Experiment gives Mg0.5Zn0.5O (alloy) a band gap of 4.5 eV (film, metastable solid solution). At the DD-RSH-CAM level, ZnMgO₂ (R3m) (at 2.5 GPa) shows a calculated band gap of 5.10 eV.
At the HISS level, Sn₄GeTe₅ (I4) (+1.12% shear strain between [100] and [001]) shows a calculated band gap of 0.53 eV.
According to DD-RSH-CAM, KIF6 (R-3) has a calculated band gap of 7.59 eV.
At the DFT-HSE06 level, Pt₃TiZr₂GeSi₂ (Imm2) (+1.5% shear strain between [010] and [001]) shows a calculated band gap of 1.64 eV.
At the SOGGA level, GaNaTe₂ (I4̄2d) (remark: doubtful: it relaxed to a cell whose proportions differ from the given one's by over 8%) shows a calculated band gap of 1.41 eV.
At the rev-vdW-DF2 level, Al₃Fe₂Ca (P4/mmm) shows a calculated band gap of 0.00 eV.
In experiments on unstrained HfB2 (P6/mmm), the band gap is 0 eV (a metal, no gap). According to DFT-HSE06, AlB2-type hafnium diboride (+1% uniaxial strain along [1-100]) has a calculated band gap of 0.00 eV.
In the lab, unstrained GeTe (amorphous) shows an optical gap of 0.7 eV (298 K, Tauc extrapolation, optical absorption). At the LAK level, GeTe (Cmc21) (on the lattice of SiTe) shows a calculated band gap of 0.00 eV.
Experimentally, unstrained TeO2 (α, P41212) has an optical gap of 3.75 eV. According to DFT-HSE06, TeO₂ (tellurium dioxide) (Fdd2) (+3% biaxial strain in the (001) plane, other dimensions held) has a calculated band gap of 4.19 eV.
At the DD-RSH-CAM level, Ga₄Se₃S₅ (P1) (+2.4% biaxial strain in the (001) plane) shows a calculated band gap of 2.17 eV.
At the DFT-r2SCAN level, Ni₂Ti₂GeSi (R3m) (on the lattice of Ti2Pt2GeSi) shows a calculated band gap of 0.64 eV.
When Al2Se3 (defect wurtzite, P63mc) is measured, the band gap is 3.1 eV (300 K). According to DFT (LDA), Al₂Se₃ (aluminum selenide) (R3̄c) has a calculated band gap of 1.08 eV.
At the HSE12 level, Y2AgHgGa4Al2 (C222) shows a calculated band gap of 0.00 eV.
According to GW (G0W0@r2SCAN), VTaMgO₂F₈ (Cm) has a calculated band gap of 6.46 eV.
According to HISS, MgHgSe2 (Pmn21) has a calculated band gap of 1.83 eV.
According to r2SCAN+rVV10, B₄PN₃ (Imm2) has a calculated band gap of 1.76 eV.
According to WC, NiPdSn (I4/mmm) has a calculated band gap of 0.00 eV.
Experimentally, unstrained TeO3 (R-3c) has a band gap of 3.1 eV (reanalysis of a published diffuse reflectance spectrum). At the GW (G0W0@HSE06) level, TeO₃ (tellurium trioxide) (R3̄c) (-1.6% uniaxial strain along [0001]) shows a calculated band gap of 4.03 eV.
At the RS-DDH level, AgNO₃ (silver nitrate) (P2₁2₁2) shows a calculated band gap of 4.24 eV.
At the PBEsol+DMFT level, Pt2Mo-type Ni₂Mo (-4.5% biaxial strain in the (001) plane) shows a calculated band gap of 0.00 eV.
According to HSE06+D3, BTe (Fmm2) has a calculated band gap of 1.97 eV.
At the DFT-PBEsol level, TlCs₄F₅ (I4) shows a calculated band gap of 4.64 eV.
At the DFT-r2SCAN level, SnHfSiGeO7 (P1) (-1.2% uniaxial strain along [001]) shows a calculated band gap of 3.38 eV.
According to DFT (LDA), BaPdGe3 (I4mm) (-3% uniaxial strain along [110]) has a calculated band gap of 0.00 eV.
According to r2SCAN+rVV10, AuLiSb₂ (C2/m) has a calculated band gap of 0.00 eV.
According to r2SCAN-L, BiCu₄Ag₄Sb₃ (P4̄3m) has a calculated band gap of 0.00 eV.
When ZnS0.5Te0.5 (alloy) is measured, the band gap is 2.36 eV. According to DFT (LDA), Zn2TeS (Pmc21) has a calculated band gap of 0.95 eV.
According to GW (G0W0@PBE), Mg2SSe (R-3m) (+1% biaxial strain in the (0001) plane, other dimensions held) has a calculated band gap of 3.27 eV.
At the MGGAC level, Sc₂SnTe₄ (R3̄m) shows a calculated band gap of 0.59 eV.
According to HISS+SOC, α-rubidium azide has a calculated band gap of 6.07 eV.
According to DFT-PBEsol, AgCa₂LiBr₆ (R3) (+3% uniaxial strain along [1-100]) has a calculated band gap of 3.11 eV.
According to DSH, B₂AsSb (P4̄m2) (+3% shear strain between [100] and [001]) has a calculated band gap of 1.28 eV.